HSE06 gives orthorhombic Sc₃Sb₂Te [Immm, #71] a volume of 25.2 Å³ per atom.

PBEsol gives tetragonal AlZn₂ [I4/mmm, #139] a volume of 15.5 Å³ per atom.

SevenNet-l3i5 (machine-learned potential) predicts that cubic Co₃Si [Pm-3m, #221] (biaxial ε_∥ = +0.75%, (111) plane) has a volume of 10.7 Å³ per atom.

r2SCAN predicts that tetragonal Cu₄ZnS₄Te [I-4, #82] has a volume of 19.1 Å³ per atom.

HSE06 predicts that tetragonal AgAuPtTi [I-4m2, #119] has a volume of 16.0 Å³ per atom.

HSE06 predicts that MgHg4SSe4 [R3m] has a volume of 28.1 Å³ per atom.

r2SCAN gives cubic ordered Mo₀.₇₅W₀.₂₅O₂ [Pm-3m, #221] a volume of 10.0 Å³ per atom.

HSE06+D3(BJ) predicts that monoclinic BiSbS₂Te [P2/m, #10] has a volume of 26.3 Å³ per atom.

LDA predicts that triclinic Sb₂S₃ [P-1, #2] has a volume of 25.5 Å³ per atom. Measurements on Sb2S3 (Pnma) find a volume of 24.37 Å³/atom (diffraction).

optB88-vdW predicts that tetragonal Ti₂ScMgN [P4/mmm, #123] has a volume of 15.8 Å³ per atom.

r2SCAN gives orthorhombic RuNb₂ [Fmmm, #69] a volume of 16.5 Å³ per atom.

r2SCAN gives cubic InAg₂Ca [Fm-3m, #225] a volume of 21.5 Å³ per atom.

r2SCAN predicts that orthorhombic Pd₂Nb₃Hf₃ [Immm, #71] has a volume of 18.6 Å³ per atom.

PBEsol gives Sr2InNbO6 [Fm-3m] a volume of 13.5 Å³ per atom. In the lab, Sr2InNbO6 (P21/c) shows a volume of 13.36 Å³/atom (diffraction).

HSE06 gives rock salt HfC (uniaxial strain ∥ [110]: +1.5%) a volume of 12.6 Å³ per atom.

r2SCAN+SOC predicts that W6GeSi [Pm-3] has a volume of 15.1 Å³ per atom.